We ran EAM (force field) on FePtAl2 in P4/mmm (remark: without LO-TO splitting) and found that its highest zone-center phonon is 307 cm⁻¹.

We ran r2SCAN on AgLi2InF6 in R3 and found that its volume is 12 Å³ per atom.

When Ge4SSe6Te in P3m1 is calculated with r2SCAN+D3(BJ), the density of states within about 0.4 eV of the Fermi level is 0.281 states/eV per atom, the shear modulus (Hill average) is 17.13 GPa, the Young's modulus (Hill average) is 43.82 GPa, the elastic constant C11 is 98.95 GPa, the elastic constant C12 is 37.99 GPa and the elastic constant C13 is 10.65 GPa.

We ran r2SCAN on PtAl4Ge in P4/mmm and found that its density is 5.843 g/cm³, its mean distance to the nearest neighbour is 2.554 Å, its lattice constant a is 4.269 Å, its lattice constant c is 5.857 Å and its mean distance from the Ge site to its 8 nearest neighbours is 2.643 Å.

When CoPt3 in Pmmn is calculated with EAM (force field), the volume is 14 Å³ per atom. As measured, CoPt3 (Pm-3m) has a volume of 14.06 Å³/atom (diffraction).

We ran GFN1-xTB (tight binding) on VRh8 in I4/mmm (under 6 GPa) and found that its volume is 13 Å³ per atom.

We ran HSE06 on SrO2 in C2/c (+1.5% [010]/[001] shear strain) (remark: doubtful: the differences between the cells may be largely numerical noise or rounding) and found that its electron effective mass is 0.91 electron masses.

When Hf2Zr2C3O in R-3m (under 10 GPa) is calculated with SOGGA11, the density of states within about 0.2 eV of the Fermi level is 0.280 states/eV per atom.

When Y2TiMoCSi2 in Cm (33% unlike-species pairs, Cm ordering) is calculated with PBEsol, the volume is 17 Å³ per atom.

When Zr2SnSe6 in P-31m is calculated with r2SCAN+D3(BJ), the bulk modulus is 32 GPa.

When In2Al4As3P3 in P3m1 ((0001)-plane biaxial strain: -1.5%) is calculated with PBEsol, the volume is 23 Å³ per atom.

We ran rev-vdW-DF2 on C5N4 in R3c (+3% biaxial strain in the (11-20) plane) and found that its median energy of the optical transitions is 7.926 eV, its energy relative to the unstrained cell is 1.221 meV/atom and its mean in-plane stress, positive in tension is 0.650 GPa.

We ran rev-vdW-DF2 on In3Ga3S2Te4 in Cm and found that its volume is 31 Å³ per atom.

When CSe2 in Pnma is calculated with PBEsol (remark: doubtful: it includes the strain energy of another functional's geometry), the formation energy is 0.8 eV per atom.

We ran WC on YPt5As in P4/mmm and found that its density of states within about 0.2 eV of the Fermi level is 0.281 states/eV per atom.

When Mn3Fe2Co2 in R3m ((0001)-plane biaxial strain: +0.5%) is calculated with HSE06, the density of states within about 0.2 eV of the Fermi level is 0.846 states/eV per atom, the energy relative to the unstrained cell is 1.165 meV/atom and the mean in-plane stress, positive in tension is 3.661 GPa.